| crystal | symmetry | system | theory | remark | result | lab value |
|---|---|---|---|---|---|---|
| monoclinic ordered Al₂.₅Ga₀.₅P₀.₅Sb₁.₅Bi | Cm, #8 | - | HSE06 hybrid DFT | - | computed smallest direct gap 0.767 eV | - |
| tetragonal Pt₁₂AlSi₃ | P4/mmm, #123 | - | r2SCAN meta-GGA | - | computed band gap 0.00 eV | - |
| cubic SiN₂ | Pa3̄, #205 | -1.2% uniaxial strain along [001] | HSE06 hybrid DFT | - | computed band gap 6.94 eV | - |
| WAl2 | P6422 | - | LAK | - | volume 15.4 Å³ per atom | - |
| hexagonal Zr₄GaSiC₂ | P6̄m2, #187 | - | SevenNet-l3i5 (machine-learned potential) | - | volume 16.7 Å³ per atom | - |
| cubic NiAgAs | F4̄3m, #216 | - | GGA-PBEsol | - | elastic constant C44 5.32 GPa; Poisson's ratio (Hill average) 0.463; longitudinal speed of sound in a polycrystal 4.048 km/s; transverse speed of sound in a polycrystal 1.063 km/s; elastic Debye temperature 143.6 K | - |
| orthorhombic ordered Ga₀.₈Al₀.₂As₀.₆Sb₀.₄ | Imm2, #44 | +1.5% biaxial strain in the (100) plane | SevenNet-0+D3(BJ) (machine-learned potential) | - | volume 25.4 Å³ per atom | - |
| rhombohedral ordered Cd₀.₄Zn₀.₆S₀.₂Te₀.₈ | R3m, #160 | - | GGA-PBEsol | - | bulk modulus 48 GPa | - |
| orthorhombic CN | Pnnm, #58 | - | GGA-PBEsol | - | elastic Debye temperature 1744 K | - |
| orthorhombic W₅Ni | Cmmm, #65 | - | GGA-PBEsol | - | formation energy 0.14 eV per atom | - |
| orthorhombic-I HfO₂ | - | - | r2SCAN meta-GGA | - | volume 10.9 Å³ per atom | volume 11.04 Å³/atom (diffraction) |
| In2AsBi | I-42d | - | GGA-PBEsol | - | volume 32.4 Å³ per atom | - |
| Cu3In2Ag | Amm2 | - | WC | doubtful: it includes the strain energy of another functional's geometry | formation energy 0.06 eV per atom | - |
| Sr4SeTe3 | Cmmm | -1.2% uniaxial strain along [100] | r2SCAN meta-GGA | - | hole mass (harmonic mean over directions) 0.403 m_e; energy relative to the unstrained cell 0.903 meV/atom; uniaxial stress, positive in tension -0.633 GPa | - |
| monoclinic NbPtS₄ | P2/m, #10 | - | r²SCAN+D3(BJ) | - | computed band gap 0.00 eV | - |
| trigonal Ti₃Pt₂NiSi₃ | P3m1, #156 | +1% uniaxial strain along [11-20] | r2SCAN meta-GGA | - | volume 16.1 Å³ per atom | - |
| BAl4NAs4 | Imm2 | - | r2SCAN meta-GGA | - | density 3.852 g/cm³; mean distance to the nearest neighbour 2.137 Å; lattice constant a 3.800 Å; lattice constant b 19.27 Å; lattice constant c 5.092 Å; mean distance from the B site to its 4 nearest neighbours 2.118 Å | - |
| hexagonal LuAgSi | P6̄2m, #189 | +3.38% shear strain between [1-100] and [11-20] | r2SCAN meta-GGA | - | density of states within about 0.2 eV of the Fermi level 0.128 states/eV per atom; energy relative to the unstrained cell 4.216 meV/atom; shear stress 2.119 GPa | - |
| MgV3O8 | C2/m | - | r2SCAN meta-GGA | - | net magnetic moment 0.08 μB per atom | - |
| trigonal SrCd₂N₂ | P3̄m1, #164 | - | r2SCAN meta-GGA | - | shear modulus (Hill average) 53.98 GPa; Young's modulus (Hill average) 136.9 GPa; elastic constant C11 176.6 GPa; elastic constant C12 59.07 GPa; elastic constant C13 69.57 GPa; elastic constant C33 138.3 GPa | - |
| trigonal SrCu₂GeSb₂ | P3̄m1, #164 | - | HSE06 hybrid DFT | - | formation energy -0.29 eV per atom | - |
| tetragonal Ag₅Al₂ | I4/mmm, #139 | at 7.5 GPa | HSE06 hybrid DFT | - | density of states within about 0.2 eV of the Fermi level 0.199 states/eV per atom | - |
| Hg3ZnS2Te2 | P3m1 | -1.2% biaxial strain in the (0001) plane | r2SCAN meta-GGA | - | lattice constant a 4.283 Å; lattice constant c 14.38 Å; density 7.168 g/cm³; mean distance to the nearest neighbour 2.543 Å; shortest distance from Te to its first shell of neighbours 2.638 Å; longest distance from Te to its first shell of neighbours 2.811 Å | - |
| orthorhombic V₂WO₈ | Cmm2, #35 | -1% biaxial strain in the (001) plane | MACE-MPA-0 (machine-learned potential) | - | energy relative to the unstrained cell 2.920 meV/atom; mean in-plane stress, positive in tension -3.372 GPa | - |
| rhombohedral ordered In₀.₂₅Sc₀.₇₅N | R3m, #160 | +1.2% biaxial strain in the (0001) plane | GGA-PBEsol | - | hole mass (harmonic mean over directions) 0.631 m_e; energy relative to the unstrained cell 3.221 meV/atom; mean in-plane stress, positive in tension 3.062 GPa | - |
| tetragonal TiFePd₂ | I4/mmm, #139 | - | r²SCAN-L | - | density of states within about 0.2 eV of the Fermi level 0.666 states/eV per atom; mean Fermi velocity 3.766 10⁵ m/s; spin polarisation near the Fermi level -40.53 %; largest spin moment on one atom 2.769 μB | - |
| B2 NiTi | Pm-3m | - | GGA-PBEsol | - | formation energy -0.36 eV per atom | formation enthalpy -0.345 eV/atom (CsCl type, 298 K) |
| MoCo2PtSi5 | Cm | on the lattice of MoCo2NiSi5 | DFT-LDA | - | density of states within about 0.2 eV of the Fermi level 0.082 states/eV per atom | - |
| orthorhombic BaAgCuSe₂ | Cmme, #67 | - | r2SCAN meta-GGA | - | volume 24.5 Å³ per atom | - |
| orthorhombic MnCoNi₂ | Pmmm, #47 | +0.75% biaxial strain in the (001) plane | DFT-LDA | - | net magnetic moment 0.00 μB per atom | - |
| tetragonal Ag₂Bi₂ZrO₄Se₂ | I4/mmm, #139 | - | DFT-LDA | - | computed smallest direct gap 0.982 eV | - |
| β-quartz SiO₂ | - | - | MACE-MPA-0 (machine-learned potential) | - | volume 14.0 Å³ per atom | volume 13.23 Å³/atom (diffraction) |